Calculated properties

We ran HSEsol on Ir2Pt3P10 [P21/c] and found that its computed min. direct gap is 1.61 eV, its computed electronic band gap Eg with SOC included is 1.31 eV, its ρ is 9.48 g/cc and its signed distance to the hull of all other phases (positive above) is 12 meV/atom.
We ran DFT-HSE06 on Ta2Ir2GaAs [I-42d] and found that its computed VBM–CBM gap is 1.43 eV.
We ran DFT-r2SCAN on ordered SiSe1.2S0.8 [I-4] and found that its G-modulus is 7 GPa and its Young's modulus is 17 GPa.
When Co3Ni4CuSi16 [R-3m] is calculated with DFT-r2SCAN, the formation energy per atom is -0.34 eV atom⁻¹.
We ran DFT-r2SCAN on fluorite-type CuAl2 [Fm-3m] and found that its atomic volume is 15.7 Å³/atom. In experiments on CuAl2 (I4/mcm), the volume is 14.96 Å³/atom (diffraction).
We ran DFT-HSE06 on KCuO [Cmcm] and found that its computed VBM–CBM gap is 2.39 eV.
We ran r2SCAN+U on Ti7O13 [P-1] and found that its bulk modulus is 196 GPa.
We ran r2SCAN+rVV10 on ordered In2.5Al0.5I4 [F-43m] and found that its atomic volume is 46.0 Å³/atom.
When TbReCo [P3m1] is calculated with DFT-r2SCAN, the atomic volume is 17.1 Å³/atom.
We ran DFT-r2SCAN on Re3CoIr [Cmcm] and found that its G-modulus is 193 GPa and its Young's modulus is 490 GPa.
When HgV2O6 [Pbcn] is calculated with DD-RSH-CAM with spin-orbit coupling, the computed VBM–CBM gap is 4.03 eV.
We ran HSE06 (with r2SCAN's spin-orbit coupling added) on K2CuCdSiAs3 [Pm] (gap: HSE06, wavelength: 589, thickness: 500) and found that its computed electronic band gap Eg with SOC included is 0.80 eV and its computed Eg^dir − Eg (with SOC) is 0.00 eV.
When CuHg2GaTe4 [I-4] is calculated with DFT-HSE06, the computed min. direct gap is 0.61 eV.
We ran r2SCAN+U on CuMo2O7 [P2/c] and found that its magnetic moment is 0.00 μB/atom.
We ran r2SCAN with the gap of HSE06, with independent particles on BaBi3O4SeI [P4/nmm] and found that its extinction coefficient k of the film at 248 nm is 1.77 and its refractive index n of the film at 248 nm is 2.87.
We ran DFT-r2SCAN on a (111) slab of CuAuAs2Te2 [Cc] and found that its surface energy is 0.29 J m-2.
We ran r2SCAN+rVV10 on the (021) surface of Cs2CdSnTe4 [Fddd] and found that its surface energy is 0.23 J m-2.
We ran DFT-r2SCAN on the (11-20) surface of Zr2CoNiGeSb [R3m] (no spin) and found that its ionisation energy is 3.99 eV.
We ran DFT-r2SCAN on Cs2NaP3O6S3 [P213] and found that its computed VBM–CBM gap is 4.31 eV.
We ran Boltzmann equation in r2SCAN+rVV10 on Cu2HfTe3 [C2/m] (temperature: 300) and found that its average lattice thermal conductivity at room temperature from the Boltzmann transport equation with r2SCAN is 2.80 W/m·K, its κ_lat along the lowest-conductivity axis (T = 300 K, BTE, r²SCAN) is 1.90 W/m·K, its ratio of maximum to minimum directional lattice thermal conductivity at room temperature from the Boltzmann transport equation with the r2SCAN functional is 2.08, its average phonon linewidth-to-frequency ratio at room temperature from the Boltzmann transport equation with r2SCAN is 2.09 % and its coherence fraction κC/(κP + κC) at room temperature from r2SCAN BTE calculations is 3.38 %.
When Mg2Ga2(CN2)5 [P-1] is calculated with r2SCANh (remark: without LO-TO splitting), the top zone-centre optical mode is 2178 cm^-1.
When BaCu2Bi2 [I4/mmm] is calculated with G₀W₀@r2SCAN, the G0W0 quasiparticle lifetime of electrons 2 eV above the Fermi level is 8.9 fs, the single-shot GW inelastic MFP of excited electrons at 2 eV is 6.3 nm, the single-shot GW inelastic MFP of excited electrons at 5 eV is 1.6 nm, the G0W0 hole lifetime at 2 eV is 7.5 fs and the hole IMFP at 2 eV (G0W0) is 3.2 nm.
When CsZnBrCl2 [Pnma] is calculated with r2SCAN+rVV10, the magnetic moment is 0.00 μB/atom.
When MoMn3B4 [Cmc21] is calculated with DFT-r2SCAN, the ρ is 6.96 g/cc, the cohesive energy Ec is 5.44 eV atom⁻¹ and the DOS(EF) is 0.35 per eV per atom.
When the (111) surface of Cu4B9Se9 [P-1] is calculated with DFT-r2SCAN, the surface energy is 0.10 J m-2.
When Pd3Cu3Sn2 [P-6m2] is calculated with r2SCAN, quasi-harmonic to first order, the average linear CTE at room temperature (r2SCAN) is 17.8 ×10⁻⁶ K⁻¹, the average linear thermal expansion coefficient from 300 to 1000 K calculated with r2SCAN is 18.3 ×10⁻⁶ K⁻¹, the mode-averaged Grüneisen parameter at room temperature calculated with the r²SCAN functional is 2.79 and the r2SCAN thermal pressure coefficient at room temperature is 7.41 MPa/K.
When a (101) slab of Be4Si3P2Se3 [P-4m2] is calculated with DFT-r2SCAN (remark: may be polar), the surface energy is 1.10 J m-2.
We ran DFT-HSE06 on K2MgTe2 [Ibam] and found that its computed VBM–CBM gap is 3.26 eV.
We ran strained cells' stresses (r2SCAN) on LiTl2ZnScTe4 [R3m] (temperature: 600, bands: hse06, carriers: holes, doping: 19) and found that its longitudinal modulus M passed to AMSET is 55 GPa.
We ran r2SCAN+rVV10 on Sb2Se3 [P-3m1] and found that its ρ is 5.77 g/cc and its cohesive energy Ec is 3.01 eV atom⁻¹. In the lab, Sb2Se3 (Pnma) shows a cohesive energy of 2.82 eV per atom (heats of formation). In the lab, Sb2Se3 (orthorhombic, Pnma) shows a density of 5.81 g/cm³ (298 K).
We ran Boltzmann equation in r2SCAN+rVV10 on Mg3H2O2 [R-3m] (temperature: 300) and found that its average lattice thermal conductivity at room temperature from the Boltzmann transport equation with r2SCAN is 19.51 W/m·K, its r2SCAN+vdW average phonon linewidth-to-frequency ratio at room temperature is 1.1 % and its coherence fraction κC/(κP + κC) at room temperature from r2SCAN BTE calculations is 1.00 %.
When Sr2NbVO6 [I4/m] is calculated with r2SCAN+U, the ρ is 5.54 g/cc and the signed distance to the hull of all other phases (positive above) is -67 meV/atom.